Experimentally, MoO3 (orthorhombic layered, Pnma) has a band gap of 3.0 eV. HSE06 gives MoO3 [I23] a calculated band gap of 2.88 eV.
HSE06 gives BaHI [P4/nmm] a calculated band gap of 3.66 eV.